First-principles data

LaOs2B2 (Fddd) by DFT-r2SCAN → density 11.68 g cm⁻³, cohesive energy of the solid 7.03 eV per atom, N(EF) 0.31 per eV per atom
La₂MgS₄ (Pnma) by DFT-HSE06 → computed E_gap 3.73 eV
Au₂HoSi₂ (I4/mmm) by DFT-PBEsol → mean atomic volume 17.9 Å³ per atom
δ-Ga₃Ni₅ by DFT-PBE → modulus of rigidity (G) 64 GPa, Young's modulus (Y) 169 GPa
CoCsO₂ (Fd-3m) by DFT-r2SCAN → mean atomic volume 18.5 Å³ per atom
potassium hexabromostannate (R3) by r2SCAN+rVV10 → computed E_gap 2.37 eV
AlSbTe (C2/m) by r2SCANh → computed E_gap 1.85 eV
zinc-blende indium antimonide (F-43m) by DFT-r2SCAN → mean atomic volume 35.2 Å³ per atom [experimental value: volume 33.85 Å³/atom (diffraction)]
CsSbSe₂ (C2/c) by optB86b-vdW → ΔEf -0.71 eV per atom
Mg₃O₁₁S₂Te (P1) by DFT-r2SCAN → mean atomic volume 15.0 Å³ per atom
N₂TaV (P6₃/mmc) by DFT-r2SCAN → mean atomic volume 9.9 Å³ per atom
As₆Rh₂Ru₅Zr₄ (I-4m2) by DFT-PBE → magnetic moment per atom 0.00 μB/atom
(SOCl2)(Cl2) (Cm) by r2SCAN+D4 → computed E_gap 3.15 eV
LiYAuGe2 (I-4m2) by DFT-r2SCAN → ΔEf -0.70 eV per atom
C₂RhU₂ (I4/mmm) by DFT-PBE → ΔEf -0.31 eV per atom
magnesium hydroxide (Cm) by DFT-HSE06 → computed E_gap 6.38 eV